formula, space group, system, theory, remark, result, lab value
Ba2IP, R-3m, "point defect V_Ba (q = 0), supercell size: 28 atoms", HSE12, -, calculated largest Eg near the Fermi energy 1.174 eV; calculated HOMO-LUMO energy gap ΔEHL 0.735 eV; net spin magnetisation per cell 2 Bohr magnetons; maximum site-projected spin moment 0.243 Bohr magnetons, -
Pb4SSe2Te, Cmmm, "neutral O interstitial, 32-atom cell", HISS, -, calculated largest Eg near the Fermi energy 0.893 eV; calculated HOMO-LUMO energy gap ΔEHL 0.893 eV, -
Ga3AlSe2S2, P3m1, "neutral Al vacancy, 32-atom cell", HSE06+D3(BJ), -, calculated largest Eg near the Fermi energy 1.234 eV; calculated HOMO-LUMO energy gap ΔEHL 0.000 eV; maximum site-projected spin moment 0.076 Bohr magnetons, -
AlBGa2N4, P-42m, "point defect V_N (q = 0), supercell size: 32 atoms", AK13, -, calculated largest Eg near the Fermi energy 2.236 eV; calculated HOMO-LUMO energy gap ΔEHL 1.030 eV, -
CN2O2Y2, P-3m1, "point defect Se_N, 1 of 18 replaced", HSE, -, calculated largest Eg near the Fermi energy 3.705 eV; calculated HOMO-LUMO energy gap ΔEHL 0.763 eV; net spin magnetisation per cell 1 Bohr magnetons; maximum site-projected spin moment 0.285 Bohr magnetons, -
Br4Mo, C2/m, "point defect V_Br (q = 0) (site 1 of 3), supercell size: 30 atoms", HSE, -, calculated largest Eg near the Fermi energy 0.279 eV; calculated HOMO-LUMO energy gap ΔEHL 0.197 eV; net spin magnetisation per cell 9 Bohr magnetons; maximum site-projected spin moment 2.163 Bohr magnetons, -
AsPSiZn, I212121, "point defect Ge_P, 1 of 8 replaced", HSE, -, calculated largest Eg near the Fermi energy 1.294 eV; calculated HOMO-LUMO energy gap ΔEHL 0.000 eV, -
AgCsSe4, P212121, "point defect V_Se (q = 0) (next to 2 Ag and 1 Se), supercell size: 24 atoms", DD-RSH-CAM, -, calculated largest Eg near the Fermi energy 2.207 eV; calculated HOMO-LUMO energy gap ΔEHL 2.207 eV, undoped AgCsSe4 (P212121): band gap = 1.63 eV (optical diffuse reflectance)
Ge2SSe, P3m1, "point defect S_Se (q = 0) (site 1 of 3), supercell size: 48 atoms", DFT-LDA, -, calculated largest Eg near the Fermi energy 0.246 eV; calculated HOMO-LUMO energy gap ΔEHL 0.246 eV, "undoped Ge2SSe (alloy, Pnma): band gap = 1.38 eV (polarised absorption and photoreflectance)"
C5Si3Ti2, I-4m2, "point defect B_C (next to 2 Si and 2 Ti), 1 of 25 replaced", r2SCAN+D3(BJ)-ATM, -, calculated largest Eg near the Fermi energy 0.480 eV; calculated HOMO-LUMO energy gap ΔEHL 0.480 eV, -
Al6GaInN8, P3m1, -, HSE, -, calculated largest Eg near the Fermi energy 2.315 eV; calculated HOMO-LUMO energy gap ΔEHL 2.315 eV, -
Al4As6Ga3P, Cm, "point defect Al_Ga (q = 0) (next to 2 As and 2 P), supercell size: 28 atoms", HSE, -, calculated largest Eg near the Fermi energy 2.111 eV; calculated HOMO-LUMO energy gap ΔEHL 2.111 eV, -
Ag2BGaO4, I-4, "point defect Cd_Ga, 1 of 5 replaced", DD-r2SCANH, "doubtful: the k-mesh, or the interpolation on it, may be too coarse", calculated largest Eg near the Fermi energy 1.823 eV, -
I2Mg, P3m1, -, HSE06+D3(BJ), -, calculated largest Eg near the Fermi energy 4.403 eV; calculated HOMO-LUMO energy gap ΔEHL 4.403 eV, -
Al2Ga5InN8, C222, -, OFR2, -, calculated largest Eg near the Fermi energy 1.760 eV; calculated HOMO-LUMO energy gap ΔEHL 1.760 eV, -
Cd3O7Zn4, R3m, "point defect V_Cd (q = 0) (site 2 of 3), supercell size: 42 atoms", HSE, -, calculated largest Eg near the Fermi energy 0.308 eV; calculated HOMO-LUMO energy gap ΔEHL 0.000 eV; maximum site-projected spin moment 0.651 Bohr magnetons, -
Pb2CdO2I2, -, sheet, HISS, -, calculated largest Eg near the Fermi energy 3.763 eV; calculated HOMO-LUMO energy gap ΔEHL 3.763 eV, -
O5SiSr3, P4/ncc, "point defect In_Sr (6-fold site), 1 of 12 replaced", r2SCAN+D3(BJ), doubtful, calculated largest Eg near the Fermi energy 2.060 eV, -
stannite CdCu2S4Sn, I-42m, "point defect Sr_Cd, 1 of 4 replaced", GGA-PBEsol, -, calculated largest Eg near the Fermi energy 0.328 eV; calculated HOMO-LUMO energy gap ΔEHL 0.000 eV, undoped CdCu2S4Sn (I-42m): band gap = 1.45 eV
CuPbAsS3, Pmn21, "neutral As vacancy (site 2 of 2), 24-atom cell", DFT-LDA, -, calculated largest Eg near the Fermi energy 0.755 eV; calculated HOMO-LUMO energy gap ΔEHL 0.000 eV, "undoped CuPbAsS3 (orthorhombic, Pmn21): band gap = 1.31 eV"
AsS2Sb2, C2/m, "point defect Ga_As, 1 of 6 replaced", r2SCAN+rVV10, -, calculated largest Eg near the Fermi energy 0.683 eV; calculated HOMO-LUMO energy gap ΔEHL 0.683 eV, -
Ga2S2Te, I41md, -, DD-RSH-CAM, -, calculated largest Eg near the Fermi energy 3.558 eV; calculated HOMO-LUMO energy gap ΔEHL 3.558 eV, -
r-BN, R3m, "neutral He interstitial, 50-atom cell", r²SCAN, -, calculated largest Eg near the Fermi energy 4.662 eV; calculated HOMO-LUMO energy gap ΔEHL 4.662 eV, "undoped BN (3-layer polytype, R3m): optical gap = 5.95 eV (8 K, micro-photoluminescence)"
C2Mg, P42/mnm, "point defect Ba_Mg, 1 of 8 replaced", HSE, -, calculated largest Eg near the Fermi energy 3.346 eV; calculated HOMO-LUMO energy gap ΔEHL 3.346 eV, -
Al2SnWO8, Cm, "neutral Al interstitial, 36-atom cell", r²SCAN, -, calculated largest Eg near the Fermi energy 1.543 eV; calculated HOMO-LUMO energy gap ΔEHL 0.000 eV, -
O8Sr2Ti3, C2/m, -, RS-DDH, -, calculated largest Eg near the Fermi energy 5.089 eV; calculated HOMO-LUMO energy gap ΔEHL 5.089 eV, -
Cd4GaP7, P1, closely spaced dopants, HISS, -, calculated largest Eg near the Fermi energy 1.036 eV; calculated HOMO-LUMO energy gap ΔEHL 1.036 eV, -
F7FeNa2Ni, Imma, -, HSE, not the ground state, calculated largest Eg near the Fermi energy 3.430 eV; calculated HOMO-LUMO energy gap ΔEHL 3.430 eV; maximum site-projected spin moment 4.274 Bohr magnetons, "ordered moment = 4.93 μB (for Fe, 4.2 K, neutron powder diffraction)"
6H-SZn, -, -, HSE, -, calculated largest Eg near the Fermi energy 3.427 eV; calculated HOMO-LUMO energy gap ΔEHL 3.427 eV, band gap = 3.84 eV (6H)
InAl3As4, P3m1, "Sn substituting for In, 1 in 4", HSE, -, calculated largest Eg near the Fermi energy 1.107 eV; calculated HOMO-LUMO energy gap ΔEHL 0.000 eV, -
AgGaBr2I2, P1, "neutral Ga-on-Ag antisite, 30-atom cell", HSE, -, calculated largest Eg near the Fermi energy 3.498 eV; calculated HOMO-LUMO energy gap ΔEHL 3.498 eV, -
LaN2OTa, Fmm2, "point defect C_N (4-fold site), 1 of 12 replaced", HSE, -, calculated largest Eg near the Fermi energy 0.472 eV; calculated HOMO-LUMO energy gap ΔEHL 0.000 eV, "undoped LaN2OTa (phase not stated): optical gap = 2.0 eV (powder, diffuse reflectance onset)"